{"compound": "trigonal TaNbAgS4", "space_group": "P3m1, No. 156", "system": "two-dimensional structure, 1-layer", "method": "rVV10", "remark": "doubtful", "workfunction [eV]": 5.91}
{"compound": "tetragonal NaAlI4", "space_group": "I-4, No. 82", "system": "Ga_Al center, 1 of 8 replaced", "method": "mBEEF", "remark": "doubtful: it includes the strain energy of another functional's geometry", "energy of substitution [eV]": 1.00}
{"compound": "hexagonal MgRuO3", "space_group": "P6322, No. 182", "method": "HSE06 hybrid DFT", "density of states within about 0.4 eV of the Fermi energy [states/eV per atom]": 0.418, "Γ-point frequency of the computational cell's topmost phonon branch [cm⁻¹]": 693.4}
{"compound": "4H-ZnS", "method": "GGA-PBEsol", "hole effective mass (harmonic mean over directions) [m_e]": 0.391, "lab value": "ZnS (phase not stated): hole mass = 0.59 m_e"}
{"compound": "LaYMg4Cd2", "space_group": "P4/mmm", "method": "GGA-PBEsol", "aggregate shear-wave velocity V_S [km s⁻¹]": 2.391, "Debye temperature from elastic wave velocities [K]": 276.7}
{"compound": "Mn4Al3Zn", "space_group": "I4/mmm", "method": "SOGGA", "total magnetic moment per atom [Bohr magnetons per atom]": 1.28}
{"compound": "orthorhombic K2PdS2(010) surface", "space_group": "Cmc21, No. 36", "system": "5.7 Å thick", "method": "r2SCAN meta-GGA", "surface energy [J/m^2]": 0.39}
{"compound": "delafossite LaCuO2", "system": "Cd_La center, 1 of 8 replaced", "method": "DFT-LDA", "total spin magnetic moment of the cell [Bohr magnetons]": 0.988, "maximum local spin moment [Bohr magnetons]": 0.087}
{"compound": "Ti2Pt", "system": "film, in (100) orientation,, about 8 Å thick, with copper in place of the outermost platinum", "method": "GGA-PBEsol", "average nearest-neighbor distance [angstrom]": 2.649, "thickness between the outermost atoms [angstrom]": 6.119, "shortest interatomic distance between a substituted site and the remainder of the film [angstrom]": 2.623}
{"compound": "orthorhombic ZrMoSi", "space_group": "Pnma, No. 62", "system": "Au_Mo center, 25% Au-doped", "method": "GGA-PBEsol", "density of states within about 0.4 eV of the Fermi energy [states/eV per atom]": 0.546}
{"compound": "O1-NiO2", "space_group": "P-3m1", "system": "Cd substituting for Ni, 16.7% Cd", "method": "HSE06+D3(BJ)", "calculated largest spacing between adjacent energy levels near the Fermi level [eV]": 1.085, "calculated E_LUMO − E_HOMO [eV]": 1.085, "total spin magnetic moment of the cell [Bohr magnetons]": 2, "maximum local spin moment [Bohr magnetons]": 0.316}
{"compound": "SiN2", "space_group": "Pa-3", "system": "Cr substituting for Si, 1 in 16", "method": "r²SCAN+rVV10", "energy of substitution [eV]": 2.53}
{"compound": "NiCuSb2", "space_group": "P-3m1", "method": "r2SCAN meta-GGA", "unit cell dimension a [angstrom]": 4.063, "unit-cell edge length c [angstrom]": 5.109, "mass per unit volume [g/cm^3]": 8.315, "average nearest-neighbor distance [angstrom]": 2.584, "minimum interatomic distance [angstrom]": 2.554, "lab value": "a = 4.051, c = 5.138 Å (diffraction)"}
{"compound": "CoAl5", "space_group": "I4/mcm", "system": "neutral Co interstitial, 24-atom cell, Al-rich", "method": "AM05", "remark": "doubtful: it includes the strain energy of another functional's geometry", "defect formation energy [eV]": 0.76}
{"compound": "hexagonal ErNiAl(10-10) surface", "space_group": "P-62m, No. 189", "system": "6.0 Å thick", "method": "GGA-PBEsol", "workfunction [eV]": 2.92}
{"compound": "trigonal TiMo3Si2C6", "space_group": "P3m1, No. 156", "system": "Nb_Ti center, 1 of 4 replaced", "method": "r2SCAN meta-GGA", "density of states within about 0.4 eV of the Fermi energy [states/eV per atom]": 0.434}
{"compound": "monoclinic Rh4NiZn(010) surface", "space_group": "C2/m, No. 12", "system": "3.9 Å thick", "method": "r2SCAN meta-GGA", "total magnetic moment per atom [Bohr magnetons per atom]": 0.74}
{"compound": "tetragonal La2IrRhP2O2", "space_group": "P-4m2, No. 115", "method": "PBEsol+DMFT", "largest local d moment surviving at long times in the paramagnet [Bohr magnetons]": 0.153, "largest instantaneous d-shell moment m_inst [Bohr magnetons]": 1.198}
{"compound": "Rb2VCl3F", "space_group": "Immm", "system": "(100) surface, 6.3 Å film", "method": "r2SCAN meta-GGA", "remark": "not the ground state", "ionization energy [eV]": 2.68}
{"compound": "tetragonal Hf2Co2In", "space_group": "P4/mbm, No. 127", "method": "GGA-PBEsol", "average volume per atom [Å^3/atom]": 16.1}
{"compound": "tetragonal Ta2NbW5", "space_group": "P-4m2, No. 115", "method": "GGA-PBEsol", "density of states within about 0.4 eV of the Fermi energy [states/eV per atom]": 0.531}
{"compound": "Fe3C", "space_group": "P6322", "system": "neutral Fe vacancy, 24-atom cell, C-rich", "method": "GGA-PBEsol", "defect formation energy [eV]": 2.11}
{"compound": "tetragonal SnSiGe2", "space_group": "P-4m2, No. 115", "method": "r²SCAN50", "calculated largest spacing between adjacent energy levels near the Fermi level [eV]": 2.413, "calculated E_LUMO − E_HOMO [eV]": 2.413}
{"compound": "monoclinic TaMoSe4", "space_group": "Pm, No. 6", "method": "HSE06+D3(BJ)", "remark": "doubtful: it includes the strain energy of another functional's geometry", "formation enthalpy [eV per atom]": -0.81}
{"compound": "monoclinic YSc4AlN6", "space_group": "Cm, No. 8", "method": "r²SCAN0", "calculated largest spacing between adjacent energy levels near the Fermi level [eV]": 2.229, "calculated E_LUMO − E_HOMO [eV]": 2.229}
{"compound": "monoclinic Bi3InS6", "space_group": "Cm, No. 8", "system": "Si_Bi center (site 3 of 3), 1 of 9 replaced", "method": "HSE06 hybrid DFT", "remark": "doubtful: the k-mesh, or the interpolation on it, may be too coarse", "calculated largest spacing between adjacent energy levels near the Fermi level [eV]": 1.265, "total spin magnetic moment of the cell [Bohr magnetons]": 1}
{"compound": "tetragonal SnGe3", "space_group": "I-42d, No. 122", "system": "Sb_Sn center, 1 of 8 replaced", "method": "HSE06 hybrid DFT", "energy of substitution [eV]": 0.70}
{"compound": "monoclinic In3Al4P6As", "space_group": "Cm, No. 8", "method": "DD-r²SCANH", "calculated largest spacing between adjacent energy levels near the Fermi level [eV]": 2.469, "calculated E_LUMO − E_HOMO [eV]": 2.469}
{"compound": "orthorhombic Ba6Mg2In", "space_group": "Fmmm, No. 69", "system": "neutral V_Ba center (next to 9 Ba, 2 In and 2 Mg), cell size N_atoms = 27", "method": "r2SCAN meta-GGA", "average outward breathing displacement of the defect's nearest neighbours [angstrom]": -0.018, "largest displacement of a host atom [angstrom]": 0.638}
{"compound": "Y8P3Te4Se", "space_group": "R-3m", "system": "Zr substituting for Y (next to 3 P and 3 Te), 1 in 16", "method": "r2SCAN meta-GGA", "density of states within about 0.4 eV of the Fermi energy [states/eV per atom]": 0.363}
{"compound": "tetragonal Ba4Sr8MgIn3", "space_group": "I4mm, No. 107", "method": "GGA-PBEsol", "polycrystalline longitudinal sound velocity [km s⁻¹]": 2.769, "aggregate shear-wave velocity V_S [km s⁻¹]": 1.606, "Debye temperature from elastic wave velocities [K]": 149.8}
{"compound": "rhombohedral Ga4AlP5", "space_group": "R3m, No. 160", "method": "GGA-PBEsol", "formation enthalpy [eV per atom]": -0.44}